First-principles data

Formula & Space group & System & Functional & Remark & Effective mass of electrons [mₑ] & observed \\
\hline
KH2PO3Te & Cm & - & PBEsol & - & 0.60 & - \\
SrPbZr2O6 & Pmm2 & +1.6% biaxial strain in the (010) plane, other dimensions held & PBEsol & doubtful & 1.30 & - \\
monoclinic ScGa$_2$AlO$_6$ & Cm & +1.5% biaxial strain in the (100) plane & LAK & - & 0.37 & - \\
trigonal MgZnO$_2$ & P$\bar{3}$m1 & +2.4% uniaxial strain along [11-20], other dimensions held & r2SCAN+D3(BJ)-ATM & - & 0.34 & - \\
orthorhombic SrPbTi$_2$O$_6$ & Pmm2 & - & PBEsol & doubtful & 0.67 & - \\
monoclinic Ga$_4$AlAsPSb$_3$ & Cm & - & r2SCAN & - & 0.19 & - \\
monoclinic aluminium niobate (AlNbO$_4$) & P2$_1$/c & - & PBEsol & doubtful & 1.12 & - \\
monoclinic Zn$_2$VAsO$_7$ & C2/m & - & PBEsol & - & 2.58 & - \\
orthorhombic Si$_3$GeO$_8$ & Pmmm & +1.5% uniaxial strain along [100], other dimensions held & LDA & - & 0.48 & - \\
cubic cadmium thiogallate (CdGa$_2$S$_4$) & Fd$\bar{3}$m & +2.4% uniaxial strain along [001] & PBEsol & - & 0.11 & unstrained CdGa2S4 (I-4): electron mass 0.21 m_e (single crystal, along c, 10 K, analysis of measured exciton spectra) \\
orthorhombic silver sulphate & Fddd & - & PBEsol & - & 0.47 & - \\
tetragonal Ge$_3$ZrO$_8$ & P$\bar{4}$m2 & - & LDA & - & 0.23 & - \\